BaRh₂Zn₃ (P6/mmm, hexagonal); r²SCAN+rVV10; atomic volume 18.6 Å³ per atom
Sc₁₀Ge₃Sb₃ (P6̄2m, hexagonal); r²SCAN; atomic volume 21.5 Å³ per atom
Zr2V3Ru (P63/mmc); r²SCAN; atomic volume 16.5 Å³ per atom
Ag₂PbGeS₄ (Ama2, orthorhombic); HSE; atomic volume 23.4 Å³ per atom
LaRuAl₄Ge₂ (P4/mmm, tetragonal); r²SCAN+rVV10; atomic volume 18.7 Å³ per atom
Zr₂Ni₃As₃ (Pnma, orthorhombic); r²SCAN; atomic volume 15.4 Å³ per atom
CaWO4 (P2/c); r²SCAN+U; atomic volume 12.8 Å³ per atom [experiment: CaWO4 (I41/a): volume = 13.02 Å³/atom (298 K, diffraction)]
Ba₂Ca(BO₃)₂ (C2/m, monoclinic); HSE; atomic volume 13.9 Å³ per atom [experiment: volume = 13.76 Å³/atom (diffraction)]